Computed values

orthorhombic SnWS2Te2 (Imm2), under biaxial strain of -1% in the (100) plane | PET-OMat-S (machine-learned potential) | volume per atom: 29 A^3/atom
rhombohedral SnAl2CaO6 (R32), at 7.5 GPa | GGA-PBEsol | volume per atom: 10 A^3/atom
rhombohedral GaIn4P3Sb2 (R3m), under biaxial strain of -0.75% in the (0001) plane | GGA-PBEsol | volume per atom: 28 A^3/atom
trigonal GaIn2P2Sb (P3m1) | GGA-PBE | volume per atom: 28 A^3/atom
tetragonal Sn2NaTlI6 (P4/mmm) | GGA-PBEsol | volume per atom: 45 A^3/atom
tetragonal Al2SbAs (P-4m2) | GGA-PBEsol | volume per atom: 26 A^3/atom
LiF (Fm-3m) | GGA-PBE | volume per atom: 8 A^3/atom; vs experimental value: volume 8.17 Å³/atom (diffraction)
hexagonal SnZnSc2O6 (P-6m2), at 8 GPa | rigid-ion Morse (force field) | volume per atom: 12 A^3/atom
rhombohedral K2ClBr (R-3m), under biaxial strain of -1% in the (0001) plane | GGA-PBEsol | volume per atom: 32 A^3/atom
2H-WSe2, under biaxial strain of +0.8% in the (0001) plane | PBE+D3(BJ) | volume per atom: 20 A^3/atom; vs experimental value: unstrained WSe2 (P63/mmc): volume 20.15 Å³/atom (diffraction)
monoclinic NiPtNb2Si2 (P2_1/m) | GGA-PBEsol | volume per atom: 14 A^3/atom
orthorhombic GeSi3O8 (Immm), -1.5% uniaxial deformation along [010] | GGA-PBEsol | volume per atom: 8 A^3/atom
Ca2P (R-3m) | PBE+D3(BJ) | volume per atom: 33 A^3/atom
orthorhombic RbCsSiBrI5 (Imm2) | SevenNet-0 (machine-learned potential) | volume per atom: 42 A^3/atom
trigonal Al5Ga5C6P2 (P3m1) | MACE-MPA-0 (machine-learned potential) | volume per atom: 14 A^3/atom
cubic BiYCaBaO6 (F-43m) | GGA-PBE | volume per atom: 16 A^3/atom